DFT results

CaPt3S4 (space group Pm-3n), (211) surface, another cut | r2SCAN+rVV10 | surface energy 1.33 J/m²
cesium palladium platinum sulfide Cs₂PdPt₂S₄ (space group Cmcm) | r2SCAN+rVV10 | computed least direct gap 1.54 eV
Sn in strained Al₃₈Ga₈B₂N₄₈ (ε = −1.5%) | VASP (PBEsol, Makov-Payne) | (+/−) depth 0.211 eV | correlation energy U -0.0227 eV | optical ionisation energy 1.45 eV
cerium ruthenium carbide CeRu₃C (space group Pm-3m), (221) surface | r2SCAN | surface energy 2.30 J/m²
Al2AsSb on Ge5Sn3 at −1.2% strain, anion first | HSE06 with PBE spin-orbit shift and PBE potential alignment (remark: positive if it keeps its carrier in the second material) | valence band offset 0.717 eV | conduction band offset 0.911 eV
palladium antimonide Pd₂Sb (space group P-62m) | r2SCAN | density 10.68 g/cm³ | energy above competing phases 39 meV/atom | cohesive energy 3.99 eV/atom | states at Fermi level 0.57 per eV per atom [observed: Pd2Sb (naldrettite, Cmc21): density 10.694 g/cm³ (calculated from X-ray cell)]
Nd₃Lu₄Mg₁₃ intermetallic (space group P4mm), compare: mixture | BEEF-vdW | formation energy in BEEF-vdW -0.068 eV per atom | spread of the formation energy over BEEF-vdW's ensemble 0.016 eV per atom | spread of the energy above the mixture of its competing phases 13 meV per atom | share of the ensemble in which it lies below the mixture of its competing phases 7 %
BiTe2 (space group C2/m) | r2SCAN+rVV10 | formation energy -0.12 eV per atom
ZnSe with 10^16.12 lithium dopant atoms per cubic centimetre, synthesized at 800 °C with the anion share set to 0.9 | VASP (PBEsol with hybrid band edges) | log10 of the holes per cm³ 15.99 | log10 of the compensating charge per cm³ 15.21 | supersaturation -0.876 eV
CuGaS2 with 40% CuAlS2, doped with 10^17.2 cm⁻³ Zn, grown at 850 °C with anion share 1 and copper share 1 | VASP (PBEsol with hybrid band edges) | log10 of the compensating charge per cm³ 18.97 | supersaturation -0.979 eV
Sr₂ScSn₂ intermetallic (space group P4/mbm) | r2SCAN | largest atomic moment 0.24 μB | magnetisation 0.00 T | lead of parallel spins over the best other order -3 meV per magnetic atom
H|Si2Ge1|H with 20×10¹² electrons per cm² | Our DFT code (LDA, charged gate) | Stark shift of the gap -84 meV | capacitance-equivalent thickness 1.65 nm
Bi in Si(001) (strain +3%, Δμ_Br = −0.49 eV) | r2SCAN | surface energy 0.790 J/m² | clearing potential -1.11 eV | distance to a phase boundary 0.59 eV | segregation energy -1.89 eV
CdBiSbO₆ (space group P312) | r2SCAN+rVV10 | formation energy -1.30 eV per atom
HfO2: monoclinic HfO2 with 2 F and 1 N added, and 2 O removed, in charge state −1, structure 77924c | r2SCAN | energy from the start -0.40 eV
nickel sulfide NiS₂ (space group Pnnm), (101) surface | r2SCAN | surface energy 0.45 J/m²
calcium rhodium arsenide CaRh₂As₂ (space group I4/mmm) | PBE | volume 18.9 Å³ per atom
1T'''-MoS2 (space group P31m) | r2SCAN+rVV10 | volume 18.4 Å³ per atom [observed: MoS2 (R3m): volume 17.61 Å³/atom (diffraction)]
BaNaHTe (11-21) surface (space group P-6m2) | r2SCAN+rVV10 | surface energy 0.48 J/m²
Ba₃AsN (space group P6₃/mmc) | r2SCAN+rVV10 | density 5.58 g/cm³ | energy above competing phases -62 meV/atom | cohesive energy 3.98 eV/atom
Cd3Zn (space group P63/mmc) | r2SCAN, for its lowest face | surface energy 0.28 J/m² | work function 3.90 eV
Pa2C2BrCl (space group P4mm) | BEEF-vdW | density 7.55 g/cm³
zinc-doped GaAs with a dopant concentration of 10^18.1 cm⁻³, annealed at 500 °C after growth at 750 °C, an anion share of 0.2 and a hydrogen partial pressure of 10^−2 bar | HSE (33% exact exchange) defect energies in mass action | log10 of the holes per cm³ 18.03
La3SbAs2 (space group P-3m1) | r2SCAN+rVV10 | computed band gap 0.00 eV
sulvanite NbCu₃S₄ | HSE06+D3 | formation energy -0.62 eV per atom
Sr₆NaN₃I₄ (space group R-3m) | r2SCAN+rVV10 | formation energy -1.35 eV per atom
ThLaB₂C₂ (11-2) surface (space group C2/m) | r2SCAN | work function 2.61 eV
ZrTi₂Ga intermetallic (space group Cmcm), He in an interstitial position (Heᵢ) | r2SCAN | binding energy of one added He atom -1.87 eV | volume that one added He atom takes up 3.8 Å³ | change of the cell's net moment with one He atom added 0.02 μB
yttrium copper thallium phosphide YCu₂TlP₂ (space group P-3m1) | r2SCAN | density 6.79 g/cm³ | energy above competing phases 26 meV/atom | cohesive energy 4.13 eV/atom | states at Fermi level 0.17 per eV per atom
GaN: GaN with 1 F, 1 O and 2 H added, and 1 Ga and 1 N removed, in charge state −1, structure 14d4e7 | Our DFT code (PBEsol) | energy from the start -4.71 eV
potassium gold arsenide K₃Au₃As₂ (space group R-3m), (0001) surface | DD-RSH-CAM, with the vacuum from r2SCAN+rVV10 | ionisation energy by DD-RSH-CAM 3.05 eV | electron affinity by DD-RSH-CAM 1.28 eV
potassium zinc oxide K₂Zn₃O₄ (space group C2/c), (110) surface, same facet, different termination | r2SCAN+rVV10 | surface energy 1.14 J/m²